{"formula": "SnSi3", "sg": "Cm", "xc": "RPBE", "V/N [Å³/atom]": 24.6}
{"formula": "Sn8AuPd", "sg": "C222", "xc": "PET-OMat-S (machine-learned potential)", "V/N [Å³/atom]": 25.7}
{"formula": "Ir3TeSe5", "sg": "Cm", "xc": "PET-MAD-S 1.6 (machine-learned potential)", "V/N [Å³/atom]": 20.5}
{"formula": "AuCuZr4Se8", "sg": "F-43m", "xc": "GFN1-xTB (tight binding)", "V/N [Å³/atom]": 23.7}
{"formula": "In2TeS", "sg": "Cm", "xc": "PBE+D3(BJ)", "V/N [Å³/atom]": 30.6}
{"formula": "Sn2PdAu", "sg": "P-3m1", "xc": "PBE", "V/N [Å³/atom]": 22.0}
{"formula": "Fe2Ni3", "sg": "C2/m", "xc": "MACE-MPA-0 (machine-learned potential)", "V/N [Å³/atom]": 11.3}
{"formula": "B1 NaH", "xc": "PET-OMAD-S (machine-learned potential)", "V/N [Å³/atom]": 13.8, "observed": "volume = 14.53 Å³/atom (diffraction)"}
{"formula": "ZnHg5Se3Te3", "sg": "Cm", "xc": "Stillinger-Weber (force field)", "V/N [Å³/atom]": 29.9}
{"formula": "CoNiSi4", "sg": "R-3m", "xc": "PBE", "V/N [Å³/atom]": 13.0}
{"formula": "Al4Li9", "sg": "P-1", "xc": "PET-OMat-S (machine-learned potential)", "V/N [Å³/atom]": 16.5, "observed": "Al4Li9 (C2/m): volume = 17.16 Å³/atom (298 K, diffraction)"}
{"formula": "HfSnSiO6", "sg": "P2", "xc": "PBEsol", "V/N [Å³/atom]": 20.0}
{"formula": "Sn2SeTe", "sg": "C2/m", "xc": "PBEsol", "V/N [Å³/atom]": 28.6}
{"formula": "GeHfSiO6", "sg": "P2", "xc": "PBE", "V/N [Å³/atom]": 18.5}
{"formula": "periclase (MgO)", "xc": "r²SCAN", "V/N [Å³/atom]": 9.3, "observed": "volume = 9.35 Å³/atom (300 K, diffraction)"}
{"formula": "zinc-blende AlAs", "sg": "F-43m", "xc": "LDA", "V/N [Å³/atom]": 22.6, "observed": "volume = 22.67 Å³/atom (diffraction)"}
{"formula": "C54 TiGe2", "sg": "Fddd", "xc": "PET-OMat-S (machine-learned potential)", "V/N [Å³/atom]": 16.2, "observed": "volume = 15.97 Å³/atom (diffraction)"}
{"formula": "In2SeS", "sg": "Pm", "xc": "PET-MAD-S 1.6+D3(BJ) (machine-learned potential)", "V/N [Å³/atom]": 27.7}
{"formula": "GaInS2", "sg": "R3m", "xc": "PBE+D3(BJ)", "V/N [Å³/atom]": 23.7}
{"formula": "Al2IrFe", "sg": "Fm-3m", "xc": "PET-OMat-S (machine-learned potential)", "V/N [Å³/atom]": 12.8}
{"formula": "NbAsO5", "sg": "P4/nmm", "xc": "SevenNet-0 (machine-learned potential)", "V/N [Å³/atom]": 13.7}
{"formula": "AuZr2", "sg": "I4/mmm", "xc": "MACE-MPA-0 (machine-learned potential)", "V/N [Å³/atom]": 21.1, "observed": "volume = 20.52 Å³/atom (diffraction)"}
{"formula": "antifluorite PbMg2", "xc": "PBE", "V/N [Å³/atom]": 27.6, "observed": "volume = 26.62 Å³/atom (diffraction)"}
{"formula": "Ag3NiAl4", "sg": "R-3m", "xc": "PBE", "V/N [Å³/atom]": 15.7}